crystal & space group & case & measured & theory & remark & calculated band gap [eV] \\
\hline
monoclinic ZnN$_{6}$ & C2, No. 5 & +2.4% biaxial strain parallel to (010), zero out-of-plane strain & - & HSE06 hybrid DFT & - & 5.16 \\
SnTe2 & I4/mcm & on the lattice of PbTe2 & - & HSE06 hybrid DFT & - & 0.00 \\
CF$_{4}$ phase II & - & +1.5% biaxial strain parallel to (001), zero out-of-plane strain & - & GW (G₀W₀@r2SCAN) & - & 14.59 \\
rhombohedral GaLuB$_{2}$O$_{6}$ & R-3, No. 148 & - & - & MVS & - & 6.05 \\
triclinic C$_{10}$H$_{14}$MgN$_{4}$O$_{8}$ & P-1, No. 2 & at p = 3 GPa & - & r2SCAN+D3(BJ) & - & 3.39 \\
tetragonal ZrHfCa$_{3}$O$_{7}$ & I4mm, No. 107 & - & - & GW (G₀W₀@HSE06) & - & 5.45 \\
Ca3HgO & Pm-3m & on the lattice of Ca3ZnO & - & HSE06 hybrid DFT & - & 0.00 \\
trigonal Cu$_{2}$Ni$_{3}$Co & P-3m1, No. 164 & - & - & PBEsol+DMFT & - & 0.00 \\
Bi4Zr3O12 & I4/mmm & - & - & HSE06+D3(BJ) & - & 2.20 \\
rhombohedral Ni$_{2}$AgIO$_{6}$ & R3, No. 146 & (0001) plane strained biaxially by +1% & - & PBEsol+DMFT & not the ground state & 1.15 \\
tetragonal WHg$_{3}$N$_{4}$ & I-42m, No. 121 & +2% [001] uniaxial strain & - & DFT-LDA & - & 0.00 \\
SnZrSe$_{4}$ & - & 2D sheet, biaxial strain ε$_{∥}$ = -0.5% & - & r2SCAN meta-GGA & - & 0.00 \\
tetragonal AuOs$_{2}$Y$_{3}$ & P4/mmm, No. 123 & - & - & SG4 & - & 0.00 \\
orthorhombic CrZrAs & Pnma, No. 62 & - & - & DFT (PBEsol) & - & 0.00 \\
Ir4In3Pb3 & P2/m & - & - & HSE06 hybrid DFT & - & 0.00 \\
cubic NbYBa$_{2}$O$_{6}$ & Fm-3m, No. 225 & (001) plane strained biaxially by +0.8% & unstrained NbYBa2O6 (Fm-3m): band gap = 3.8 eV (powder, diffuse reflectance) & HSE06@PBE & - & 4.82 \\